Calculated properties

Compound & Symmetry & Case & Theory & Atomic volume [Å³/atom] & experiment \\
\hline
triclinic CaGe2O5 & - & +1% biaxial strain in the (100) plane & r²SCAN+D3(BJ)-ATM & 11.4 & unstrained CaGe2O5 (P-1): volume 11.35 Å³/atom (diffraction) \\
ordered In0.5Al0.5P & P3m1 & - & r2SCAN & 23.0 & - \\
Na3Li3TePo2 & Imm2 & - & PET-MAD-S 1.6 (machine-learned potential) & 29.1 & - \\
BaBeSiO4 & Cm & - & SevenNet-0+D3(BJ) (machine-learned potential) & 13.8 & - \\
Cs3Sc2AlSb3H3 & R3 & - & PBEsol & 30.8 & - \\
LuScB2O6 & R-3 & +0.5% uniaxial strain along [0001] & CAM-B3LYP & 10.7 & - \\
epsilon-dititanium nitride & P42/mnm & -1% biaxial strain in the (110) plane & r²SCAN-L & 12.1 & unstrained Ti2N (P42/mnm): volume 12.37 Å³/atom (diffraction) \\
HfZr2S2Se4 & P3m1 & +1.5% biaxial strain in the (0001) plane & PET-OMAD-S+D3(BJ) (machine-learned potential) & 22.3 & - \\